DFT results

Compound, Space group, System, expt., Theory, Remark, Computed bandgap energy [eV]
SbPTeSe2, "Cm, No. 8", -, -, r²SCAN+rVV10, doubtful: the gap is so narrow that the bands may be crossed or inverted, 0.11
YCdRbBr5Cl, "P1, No. 1", +1% uniaxial strain along [001], -, r²SCAN+D3(BJ), -, 3.99
TlSeO3F, "P2_1/m, No. 11", -, -, r²SCAN+D3(BJ)-ATM, -, 1.77
CsInS2 (cesium indium sulfide), "R-3m, No. 166", -, -, DFT-HSE06, -, 2.84
PCl3, "P-1, No. 2", -, -, evGW0@r²SCAN, -, 6.29
Sc3TaO7 (scandium tantalum oxide), "C222_1, No. 20", -, -, DFT-HSE06, -, 5.05
3R-WS2, -, at 1 GPa, "WS2 (3R, R3m) at ambient pressure: optical gap = 2.07 eV", HSE06+D3(BJ), -, 1.28
Nb3Se (niobium selenide), "Pm-3n, No. 223", -, -, HSE12s+SOC, -, 0.00
GeSi2, "P-3m1, No. 164", -1.5% biaxial strain in the (0001) plane, -, evGW0@r²SCAN, -, 0.96
LuLaC2 (lutetium lanthanum carbide), "R-3m, No. 166", on the lattice of LuLaO2, -, DFT (LDA), -, 0.00
ScSb2Se2S2Br, "C2/m, No. 12", -2% uniaxial strain along [010], -, DD-r²SCANH, -, 2.07
TiTaB2 (titanium tantalum boride), "Amm2, No. 38", -, -, r²SCAN+rVV10, -, 0.00
Pb3ZnSTe2Se, Pm, "+2.4% uniaxial strain along [001], other dimensions held", -, HSE03, -, 1.18
Mg4SeTe3, "Pm, No. 6", -, -, PBEsol+D3, -, 2.18
tetragonal HfSrO3, -, +3% biaxial strain in the (001) plane, "unstrained HfSrO3 (cubic perovskite, Pm-3m): band gap = 6.1 eV", WC, -, 3.93
Rb2LiBi, Cmcm, -1% biaxial strain in the (001) plane, -, DSH, -, 1.24
Ti2PSe2, "C2/m, No. 12", -, -, HSE12s, -, 0.00
Hf3N4 (hafnium nitride), "C2/m, No. 12", -, "Hf3N4 (I-43d): band gap = 1.8 eV (at an unstated temperature, by x-ray absorption and emission)", LDA (VWN), -, 0.91
GeH4, "I-43m, No. 217", -, -, rev-vdW-DF2, doubtful: two programs disagree under rev-vdW-DF2, 5.99
rock-salt GaN, Fm-3m, -, GaN (P63mc): band gap = 3.44 eV (direct), DFT-r2SCAN, -, 1.16
Au2CuAsSe4, "I-42m, No. 121", -, -, r²SCAN+SOC, -, 0.00
CaSnTe2, P4/mmm, -, -, r²SCAN0, -, 1.28
ScBr2I, "C2/m, No. 12", -, -, TASK, -, 0.35
Ti2RuSi2, Immm, -, -, TM, -, 0.00
Ti2W, I4/mmm, "+3% biaxial strain in the (001) plane, other dimensions held", -, DFT-HSE06, -, 0.00
AlHgSF, "P3m1, No. 156", -, -, vdW-DF3-opt2, -, 1.34
Ba3SSe2, "Immm, No. 71", -, -, GW (G0W0@PBEsol), -, 3.13
RbCdYF6 (rubidium cadmium yttrium fluoride), "P312, No. 149", -, -, DFT-HSE06, -, 7.21
V4SiC2P, "P-6m2, No. 187", -, -, DFT-r2SCAN, -, 0.00
1T-PtSe2, P-3m1, +1.5% shear strain between [11-20] and [0001], "PtSe2 (1T, P-3m1): band gap = 0.62 eV (film, bilayer, scanning tunneling spectroscopy)", r²SCAN+D3(BJ), -, 0.00
InLiK2Br2Cl4, "P1, No. 1", -, -, DFT-HSE06, -, 4.52
YAuNi, Imma, -, -, HSE12s+SOC, doubtful: it relaxed to a cell whose proportions differ from the given one's by over 8%, 0.00